DFT results

Within DFT (PBEsol), NdCuSi in P6_3/mmc, No. 194 is found to have an a of 4.129 Å, a c-axis lattice parameter of 7.923 Å, a density of 6.695 g/cm³, an average nearest-neighbor distance of 2.623 Å and a minimum nearest-neighbour distance of 2.384 Å. Experimentally, NdCuSi (P63/mmc) has a = 4.21, c = 7.822 Å (diffraction).